We ran DFT-LDA on MoMnIrGe [F-43m, cubic] and found that its volume is 13 Å³/atom.
We ran MACE-MPA-0 (machine-learned potential) on ordered Sn0.25Si0.75O2 [C2, monoclinic] (remark: without LO-TO splitting) and found that its highest optical phonon frequency at Γ is 1141 cm-1.
We ran B3PW91 on AsS2 [C2/m] and found that its computed band gap is 1.9 eV.
We ran GGA-PBEsol on NaLiBa2Nb4O12 [I4/mmm] and found that its volume is 13 Å³/atom.
We ran GGA-PBEsol on hexagonal WC and found that its single-crystal elastic constant C33 is 984.9 GPa, its single-crystal elastic constant C44 is 321.2 GPa, its Voigt-Reuss-Hill Poisson ratio ν_VRH is 0.208, its longitudinal wave velocity of the polycrystalline aggregate is 7.134 km s⁻¹, its aggregate shear-wave velocity V_S is 4.331 km s⁻¹ and its θ_D from elastic constants is 655.1 K. Experimentally, it has a C33 of 972 GPa (single crystal, ultrasonic pulse-echo), a C44 of 328 GPa (single crystal), a Poisson's ratio of 0.22 (hexagonal), a longitudinal speed of sound of 7.04 km/s (ceramic, hot-pressed, 2.8 wt% W2C, about 1% porosity), a transverse speed of sound of 4.18 km/s (ultrasonic) and a Debye temperature of 621 K (calorimetric, per gram-atom basis, average or preferred value, low-temperature heat capacity).
When Sr2AlNbO6 [Fm-3m, cubic] (biaxial ε_∥ = +1.5%, (001) plane) is calculated with PET-OMat-S (machine-learned potential), the volume is 12 Å³/atom.
We ran SCAN on BeAg2F4 [I-42m, tetragonal] and found that its volume is 14 Å³/atom.
When YCuSi [P4/nmm, tetragonal] is calculated with r2SCAN meta-GGA, the volume is 18 Å³/atom. In the lab, YCuSi (P63/mmc) shows a volume of 18.49 Å³/atom (diffraction).
When CsBe4P3 [P4/mmm, tetragonal] is calculated with RS-DDH, the computed minimum direct band gap is 1.577 eV.
When ScSbSe3 [Cc, monoclinic] is calculated with GGA-PBEsol, the ΔH_f is -0.8 eV per atom.
When Gd3Al5O12 [Ia-3d, cubic] is calculated with HSE12s, the net magnetic moment μ is 1.1 μ_B/atom.
When ordered Y2Co2In0.5Ga0.5 [C2, monoclinic] (without spin polarization) is calculated with HSE06 hybrid DFT, the volume is 19 Å³/atom.
We ran GGA-PBEsol on Co5Fe3 [Pmmm, orthorhombic] and found that its volume is 11 Å³/atom.
We ran BEEF-vdW on FeCoNi3 [R3m, rhombohedral] (under 4 GPa pressure) and found that its net magnetic moment μ is 1.2 μ_B/atom.
We ran GGA-PBEsol on WAu5 [P-62m, hexagonal] (biaxial ε_∥ = -1.2%, (0001) plane) and found that its R at 589 nm is 49.68 %, its refractive index n (λ = 589 nm) is 3.460, its k at 589 nm is 2.759, its refractive index n (λ = 193 nm) is 1.405 and its k at 193 nm is 2.018.
We ran revPBE0 on B2Al3As4Sb [Imm2] and found that its computed minimum direct band gap is 1.629 eV.